Simulation summary

crystal; symmetry; case; method; remark; result; measured
RbKFe2F8; Pmmn; -; PBE+U; -; volume per atom 15.6 Å3/atom; -
Cu2NiSn; Pm, no. 6; -; DFT-PBEsol; -; "distance from copper to the closest atom in its first coordination shell 2.539 angstrom; maximum first-shell Cu–neighbour separation r_max 2.853 angstrom"; -
BeZn3Hg3S7; R3m; -; PET-OMat-S (machine-learned potential); without LO-TO splitting; highest Γ-point phonon frequency 586 cm⁻¹; -
ZrCrN2; P-6m2; -; MS2; "not the ground state; doubtful: it includes the strain energy of another functional's geometry"; heat of formation -1.04 eV/atom; -
Zr2Pt3S2Se8; P-3m1, no. 164; +3.6% [11-20] uniaxial strain, lateral dimensions fixed; PBE+D3(BJ); -; "average nearest-neighbor distance 2.552 angstrom; distance from platinum to the closest atom in its first coordination shell 2.510 angstrom; maximum first-shell Pt–neighbour separation r_max 2.541 angstrom"; -
WTiSSe3; P3m1, no. 156; (0001) plane strained biaxially by +3%, remaining dimensions unchanged; PBE+D3(BJ); -; "mean density of states in a window of roughly ±0.2 eV centred on EF 0.208 states/eV per atom; energy relative to the unstrained structure 21.85 meV atom⁻¹; mean in-plane stress (negative in compression) 5.733 GPa"; -
VNb2TaC4; R3m, no. 160; -; MACE-MPA-0 (machine-learned potential); without LO-TO splitting; highest Γ-point phonon frequency 681 cm⁻¹; -
B2 AgMg; Pm-3m, no. 221; -; DFT-PBE; -; volume per atom 18.5 Å3/atom; volume = 16.85 Å³/atom (diffraction)
Ba3Al2Si2; Immm, no. 71; -3% biaxial strain parallel to (100); DFT-r2SCAN; -; "mean density of states in a window of roughly ±0.2 eV centred on EF 0.401 states/eV per atom; energy relative to the unstrained structure 16.57 meV atom⁻¹; mean in-plane stress (negative in compression) -2.872 GPa"; -
ordered GeS0.5Se0.5; Pmm2, no. 25; -; DFT (LDA); -; heat of formation -0.27 eV/atom; -
EuGeN2; P3m1; -; PET-OMat-S (machine-learned potential); -; lowest zone-center optical phonon frequency (negative if imaginary) 94.61 cm⁻¹; -
VFe; Pm-3m, no. 221; -; DFT (LDA); -; "ρ 7.990 g/cm³; average nearest-neighbor distance 2.434 angstrom; lattice parameter a 2.810 angstrom; mean bond length between the Fe site and its 8 nearest neighbours 2.434 angstrom"; a = 2.91 Å (295 K, experimental value quoted from the Pearson database)
Ba2NiCdC6; Fm-3m, no. 225; -; DFT-PBEsol; doubtful; magnetic moment per atom 0.27 Bohr magnetons per atom; -
Be3HgO4; Amm2, no. 38; -; DFT-PBE; -; "ρ 5.980 g/cm³; average nearest-neighbor distance 1.672 angstrom; lattice parameter a 2.804 angstrom; unit cell dimension b 7.101 angstrom; unit cell dimension c 8.133 angstrom; mean bond length between the Hg site and its 4 nearest neighbours 2.222 angstrom"; -
ordered CsCl0.5Br0.5; P4/mmm, no. 123; -1.5% biaxial strain parallel to (001); DFT-PBEsol; -; "hole effective mass (harmonic mean over directions) 1.026 m_0; energy relative to the unstrained structure 1.988 meV atom⁻¹; mean in-plane stress (negative in compression) -0.593 GPa"; -
WMo2VS8; Pmm2; +3% biaxial strain in the (001) plane; PBE+D3(BJ); -; "mean density of states in a window of roughly ±0.4 eV centred on EF 0.249 states/eV per atom; energy relative to the unstrained structure 12.44 meV atom⁻¹; mean in-plane stress (negative in compression) 3.719 GPa"; -